Simulation summary

CaTiO3 [P4mm]
functional: PBE
ρ: 3.539 g/cm^3
mean nearest-neighbour distance: 1.962 angstrom
unit-cell edge length a: 3.769 angstrom
c: 4.490 angstrom
average distance from the Ca site to its 12 nearest neighbors: 2.811 angstrom
experiment: CaTiO3 (orthorhombic perovskite, Pnma): density = 4.03 g/cm³ (from X-ray cell)

NaInO [P4/mmm, No. 123]
functional: PBE
ρ: 4.883 g/cm^3
mean nearest-neighbour distance: 2.302 angstrom
unit-cell edge length a: 3.411 angstrom
c: 4.494 angstrom
average distance from the Na site to its 2 nearest neighbors: 2.412 angstrom

V6PtSi [Pm-3], -2.25% biaxial strain in the (001) plane
functional: PBE
ρ: 8.378 g/cm^3
mean nearest-neighbour distance: 2.383 angstrom
shortest center-to-vertex distance in the Si coordination polyhedron: 2.595 angstrom
longest Si–neighbour distance in the first coordination sphere: 2.668 angstrom
lattice strain Δd/d<sub>0</sub> of the (001) planes: 1.736 %

ZrHfBr<sub>8</sub> [P2, No. 3]
functional: PBE+D3(BJ)
ρ: 4.668 g/cm^3
mean nearest-neighbour distance: 2.546 angstrom
unit-cell edge length a: 6.528 angstrom
b-axis lattice constant: 7.810 angstrom
c: 6.685 angstrom
conventional-cell β: 108.4 °

B3 beryllium telluride
functional: PBEsol
ρ: 5.133 g/cm^3
mean nearest-neighbour distance: 2.430 angstrom
unit-cell edge length a: 5.612 angstrom
average distance from the Te site to its 4 nearest neighbors: 2.430 angstrom
experiment: density = 5.09 g/cm³ (zincblende, calculated density), a = 5.626 Å (sphalerite, 298 K)

In3Ga2N5 [R-3m]
functional: PBE
ρ: 7.838 g/cm^3
mean nearest-neighbour distance: 2.256 angstrom
unit-cell edge length a: 3.210 angstrom
c: 39.46 angstrom
average distance from the In site to its 6 nearest neighbors: 2.320 angstrom

PbIn [Pm-3m, No. 221]
functional: PBEsol
ρ: 9.657 g/cm^3
mean nearest-neighbour distance: 3.301 angstrom
unit-cell edge length a: 3.811 angstrom
average distance from the Pb site to its 8 nearest neighbors: 3.301 angstrom

TiTa<sub>3</sub>B<sub>4</sub> [Pm-3m, No. 221]
functional: PBE
ρ: 10.93 g/cm^3
mean nearest-neighbour distance: 2.292 angstrom
unit-cell edge length a: 4.584 angstrom
average distance from the B site to its 6 nearest neighbors: 2.292 angstrom

AgCo<sub>3</sub>Nb<sub>2</sub> [R-3m, No. 166]
functional: PBE
ρ: 9.100 g/cm^3
mean nearest-neighbour distance: 2.579 angstrom
unit-cell edge length a: 4.859 angstrom
average distance from the Nb site to its 16 nearest neighbors: 2.940 angstrom

NbTaC<sub>2</sub> [Imma, No. 74]
functional: PBE
ρ: 11.02 g/cm^3
mean nearest-neighbour distance: 2.234 angstrom
unit-cell edge length a: 6.331 angstrom
b-axis lattice constant: 8.954 angstrom
c: 6.333 angstrom

Si<sub>3</sub>P<sub>4</sub> [P6<sub>3</sub>/m, No. 176]
functional: PBE
ρ: 2.268 g/cm^3
mean nearest-neighbour distance: 2.255 angstrom
unit-cell edge length a: 9.780 angstrom
c: 3.679 angstrom
average distance from the P site to its 3 nearest neighbors: 2.259 angstrom

CdLaGe [P-6m2, No. 187]
functional: PBE
remark: doubtful
ρ: 6.875 g/cm^3
unit-cell edge length a: 4.534 angstrom
average distance from the Cd site to its 3 nearest neighbors: 2.618 angstrom

barium zinc fluoride [R-3m, No. 166]
functional: PBEsol
ρ: 5.205 g/cm^3
mean nearest-neighbour distance: 2.220 angstrom
unit-cell edge length a: 4.134 angstrom
c: 18.03 angstrom
average distance from the Zn site to its 8 nearest neighbors: 2.310 angstrom

Cr<sub>3</sub>HfN<sub>4</sub> [Pm-3m, No. 221]
functional: PBEsol
remark: not the ground state
ρ: 8.494 g/cm^3
mean nearest-neighbour distance: 2.121 angstrom
unit-cell edge length a: 4.242 angstrom
average distance from the Cr site to its 6 nearest neighbors: 2.121 angstrom

Y3In2Ga3 [P-6m2]
functional: LDA
ρ: 6.407 g/cm^3
mean nearest-neighbour distance: 3.035 angstrom
unit-cell edge length a: 6.651 angstrom
c: 4.774 angstrom
average distance from the Y site to its 12 nearest neighbors: 3.177 angstrom

InRhLi<sub>2</sub> [F-43m, No. 216]
functional: PBEsol
ρ: 6.379 g/cm^3
mean nearest-neighbour distance: 2.695 angstrom
unit-cell edge length a: 6.224 angstrom
average distance from the In site to its 8 nearest neighbors: 2.695 angstrom

zinc thiogallate [R-3m, No. 166]
functional: r2SCAN+D3(BJ)
ρ: 3.949 g/cm^3
mean nearest-neighbour distance: 2.269 angstrom
unit-cell edge length a: 3.657 angstrom
c: 36.28 angstrom
shortest Ga nearest-neighbor distance: 2.184 angstrom
experiment: ZnGa2S4 (phase not stated): density = 3.8 g/cm³ (structure assignment uncertain)

CaY<sub>2</sub>Se<sub>4</sub> [Fd-3m, No. 227]
functional: PBE
ρ: 4.077 g/cm^3
mean nearest-neighbour distance: 2.844 angstrom
unit-cell edge length a: 12.03 angstrom
average distance from the Ca site to its 4 nearest neighbors: 2.828 angstrom
experiment: CaY2Se4 (Yb3Se4 type): density = 4.47 g/cm³ (X-ray)

MoZrN<sub>2</sub> [P4/mmm, No. 123]
functional: PBEsol
ρ: 8.265 g/cm^3
mean nearest-neighbour distance: 2.208 angstrom
unit-cell edge length a: 3.122 angstrom
c: 4.436 angstrom
average distance from the Mo site to its 6 nearest neighbors: 2.211 angstrom

Ga<sub>4</sub>PN<sub>3</sub> [P-43m, No. 215]
functional: PBE
ρ: 5.289 g/cm^3
mean nearest-neighbour distance: 2.056 angstrom
unit-cell edge length a: 4.798 angstrom
average distance from the N site to its 4 nearest neighbors: 2.030 angstrom

PtSTe [P-6m2, No. 187]
functional: PBE+D3(BJ)
ρ: 9.525 g/cm^3
mean nearest-neighbour distance: 2.595 angstrom
unit-cell edge length a: 3.593 angstrom
c: 11.06 angstrom
average distance from the Pt site to its 6 nearest neighbors: 2.595 angstrom

cubic aluminum antimonide, under uniaxial strain of -0.8% in the [110] direction
functional: PBEsol
ρ: 4.249 g/cm^3
mean nearest-neighbour distance: 2.660 angstrom
shortest center-to-vertex distance in the Al coordination polyhedron: 2.660 angstrom
longest Al–neighbour distance in the first coordination sphere: 2.665 angstrom
avg. transverse strain ε<sub>T</sub>: 0.207 %
experiment: unstrained AlSb (cubic, F-43m): density = 4.26 g/cm³ (298 K)

TiNaO<sub>3</sub> [P4mm, No. 99]
functional: PBEsol
ρ: 3.024 g/cm^3
mean nearest-neighbour distance: 1.959 angstrom
unit-cell edge length a: 3.576 angstrom
c: 5.106 angstrom
average distance from the Na site to its 8 nearest neighbors: 2.607 angstrom

InBSb<sub>2</sub> [P3m1, No. 156]
functional: PBE
ρ: 5.784 g/cm^3
mean nearest-neighbour distance: 2.458 angstrom
unit-cell edge length a: 4.118 angstrom
c: 7.217 angstrom
average distance from the B site to its 4 nearest neighbors: 2.429 angstrom

magnesium aluminate [R3m, No. 160]
functional: PBEsol
ρ: 3.570 g/cm^3
mean nearest-neighbour distance: 1.868 angstrom
unit-cell edge length a: 5.704 angstrom
c: 14.09 angstrom
shortest Al nearest-neighbor distance: 1.823 angstrom
experiment: MgAl2O4 (spinel, Fd-3m): density = 3.58 g/cm³ (transparent ceramic)

Zn<sub>2</sub>BaSi<sub>2</sub> [Imm2, No. 44]
functional: PBE
ρ: 5.112 g/cm^3
mean nearest-neighbour distance: 2.752 angstrom
unit-cell edge length a: 4.475 angstrom
b-axis lattice constant: 4.502 angstrom
c: 10.46 angstrom
average distance from the Ba site to its 16 nearest neighbors: 3.437 angstrom

CoFeB<sub>2</sub> [I-4m2, No. 119]
functional: PBEsol
ρ: 7.356 g/cm^3
mean nearest-neighbour distance: 1.941 angstrom
unit-cell edge length a: 2.908 angstrom
c: 14.56 angstrom
average distance from the Fe site to its 7 nearest neighbors: 2.137 angstrom

AsBrZn2 [R3m, No. 160]
functional: LDA
ρ: 5.021 g/cm^3
mean nearest-neighbour distance: 2.402 angstrom
unit-cell edge length a: 4.058 angstrom
c: 19.87 angstrom
average distance from the Zn site to its first coordination shell: 2.341 angstrom

InAlSc<sub>2</sub>N<sub>4</sub> [Pmmm, No. 47]
functional: PBEsol
ρ: 5.483 g/cm^3
mean nearest-neighbour distance: 2.154 angstrom

Sn<sub>2</sub>Y [Fd-3m, No. 227]
functional: r2SCAN
ρ: 6.635 g/cm^3
mean nearest-neighbour distance: 3.244 angstrom
unit-cell edge length a: 8.677 angstrom
average distance from the Sn site to its 6 nearest neighbors: 3.068 angstrom

marcasite chromium diantimonide
functional: PBEsol
remark: not the ground state
ρ: 7.665 g/cm^3
mean nearest-neighbour distance: 2.655 angstrom
unit-cell edge length a: 6.039 angstrom
b-axis lattice constant: 6.768 angstrom
c: 3.133 angstrom
average distance from the Cr site to its 6 nearest neighbors: 2.657 angstrom
experiment: density = 7.24 g/cm³ (loellingite), a = 6.025, b = 6.871, c = 3.271 Å (powder, X-ray diffraction, on the paper's own axes)

ZnHgS<sub>2</sub> [P3m1, No. 156]
functional: PBE
ρ: 5.852 g/cm^3
mean nearest-neighbour distance: 2.419 angstrom
unit-cell edge length a: 4.022 angstrom
c: 6.686 angstrom
average distance from the S site to its 4 nearest neighbors: 2.483 angstrom